At the PET-MAD-S 1.6 (machine-learned potential) level, monoclinic Sn5Pb3Si2 in Cm, monoclinic shows a GH of 18.09 GPa, an E_VRH of 47.53 GPa, a Hill-averaged Poisson ratio of 0.314, a longitudinal sound speed in the polycrystalline material of 3.258 km/s, a vt (polycrystal) of 1.698 km/s and a θD from the mean sound velocity of 175.2 K.
At the PET-MAD-S 1.6 (machine-learned potential) level, HfZrAl4 in F-43m shows a GH of 97.87 GPa, an E_VRH of 229.3 GPa, a second-order elastic constant C11 of 257.8 GPa, a second-order elastic constant C12 of 45.71 GPa, a second-order elastic constant C44 of 92.75 GPa and a Hill-averaged Poisson ratio of 0.172.
At the MACE-MPA-0 (machine-learned potential) level, monoclinic Ta2MoCN2 in Pm, monoclinic (remark: doubtful: it relaxed to a cell whose proportions differ from the given one's by over 8%) shows a GH of 77.65 GPa, an E_VRH of 212.0 GPa, a Hill-averaged Poisson ratio of 0.365, a longitudinal sound speed in the polycrystalline material of 5.452 km/s, a vt (polycrystal) of 2.514 km/s and a θD from the mean sound velocity of 376.7 K.
At the DFT (PBEsol) level, tetragonal CuAuSn in I4mm, tetragonal shows a GH of 25.65 GPa, an E_VRH of 71.42 GPa, a second-order elastic constant C11 of 113.4 GPa, a second-order elastic constant C12 of 97.98 GPa, a second-order elastic constant C13 of 97.84 GPa and a second-order elastic constant C33 of 229.0 GPa.
According to PET-OMAD-S (machine-learned potential), tetragonal BeCd2S2Se in I-4m2, tetragonal has a GH of 18.83 GPa, an E_VRH of 51.55 GPa, a second-order elastic constant C11 of 98.17 GPa, a second-order elastic constant C12 of 35.46 GPa, a second-order elastic constant C13 of 56.80 GPa and a second-order elastic constant C33 of 98.56 GPa.
At the PET-MAD-S 1.6 (machine-learned potential) level, MoBiAs in Cmc21 shows a GH of 58.10 GPa, an E_VRH of 149.3 GPa, a Hill-averaged Poisson ratio of 0.284, a longitudinal sound speed in the polycrystalline material of 4.387 km/s, a vt (polycrystal) of 2.408 km/s and a θD from the mean sound velocity of 289.8 K.
According to MACE-MPA-0 (machine-learned potential), tetragonal CaZn2Al2 in P4/mmm, tetragonal has a GH of 35.24 GPa, an E_VRH of 87.95 GPa, a second-order elastic constant C11 of 95.27 GPa, a second-order elastic constant C12 of 26.97 GPa, a second-order elastic constant C13 of 45.06 GPa and a second-order elastic constant C33 of 103.1 GPa.
At the PET-OMAD-S (machine-learned potential) level, rhombohedral CuInSe2 in R3m, rhombohedral shows a GH of 19.10 GPa, an E_VRH of 51.43 GPa, a second-order elastic constant C11 of 93.66 GPa, a second-order elastic constant C12 of 47.33 GPa, a second-order elastic constant C13 of 31.46 GPa and a second-order elastic constant C33 of 95.34 GPa. In experiments on CuInSe2 (I-42d), the shear modulus is 21.81 GPa (polycrystal, 295 K, from pulse-echo speeds of sound). In experiments on CuInSe2 (chalcopyrite, I-42d), the Young's modulus is 68.8 GPa (ultrasound).
At the PET-OMat-S (machine-learned potential) level, tetragonal Li2BeSiTe4 in I-4, tetragonal shows a GH of 14.96 GPa, an E_VRH of 38.56 GPa, a second-order elastic constant C11 of 45.54 GPa, a second-order elastic constant C12 of 18.16 GPa, a second-order elastic constant C13 of 26.17 GPa and a second-order elastic constant C33 of 42.41 GPa.
At the PET-OMat-S (machine-learned potential) level, tetragonal MoCuNi2 in I4/mmm, tetragonal shows a GH of 60.99 GPa, an E_VRH of 166.4 GPa, a second-order elastic constant C11 of 240.0 GPa, a second-order elastic constant C12 of 170.1 GPa, a second-order elastic constant C13 of 191.6 GPa and a second-order elastic constant C33 of 255.3 GPa.
At the MACE-MPA-0 (machine-learned potential) level, TaV2Ir3Rh3Zn3 in Imm2 shows a GH of 86.95 GPa, an E_VRH of 232.0 GPa, a highest Gamma-point phonon wavenumber of the calculated cell of 210.5 cm-1, a mixing energy relative to TaIrRhZn and VIrRhZn in the I-4m2 structure of 6.969 meV/atom, a Hill-averaged Poisson ratio of 0.334 and a longitudinal sound speed in the polycrystalline material of 5.124 km/s.
According to EAM (force field), orthorhombic Ta5Cu in Cmmm, orthorhombic has a GH of 54.83 GPa, an E_VRH of 147.4 GPa, a Hill-averaged Poisson ratio of 0.344, a longitudinal sound speed in the polycrystalline material of 3.833 km/s, a vt (polycrystal) of 1.868 km/s and a θD from the mean sound velocity of 242.7 K.
According to DFT-LDA, rhombohedral ordered Zn0.25Hg0.75S in R3m, rhombohedral has a GH of 18.51 GPa, an E_VRH of 50.92 GPa, a second-order elastic constant C11 of 93.33 GPa, a second-order elastic constant C12 of 51.95 GPa, a second-order elastic constant C13 of 52.58 GPa and a second-order elastic constant C33 of 116.3 GPa.
According to DFT (PBEsol), orthorhombic CdMnTe2 in Pmm2, orthorhombic (remark: not the ground state) has a GH of 12.16 GPa, an E_VRH of 33.24 GPa, a maximum spin magnetic moment on a single atom of 4.411 Bohr magnetons, a Hill-averaged Poisson ratio of 0.367, a longitudinal sound speed in the polycrystalline material of 3.259 km/s and a vt (polycrystal) of 1.494 km/s.
According to DFT (PBEsol), thortveitite-type Cd2V2O7 has a GH of 27.97 GPa, an E_VRH of 76.32 GPa, a Hill-averaged Poisson ratio of 0.364, a longitudinal sound speed in the polycrystalline material of 5.271 km/s, a vt (polycrystal) of 2.436 km/s and a θD from the mean sound velocity of 338.6 K.
According to PET-OMAD-S (machine-learned potential), Si6CSn2Ge3 in C2 has a GH of 46.58 GPa, an E_VRH of 117.2 GPa, a highest Gamma-point phonon wavenumber of the calculated cell of 653.2 cm-1, a mixing energy relative to Si6CGe5 and Si6CSn5 in the C2 structure of 14.92 meV/atom, a Hill-averaged Poisson ratio of 0.258 and a longitudinal sound speed in the polycrystalline material of 5.754 km/s.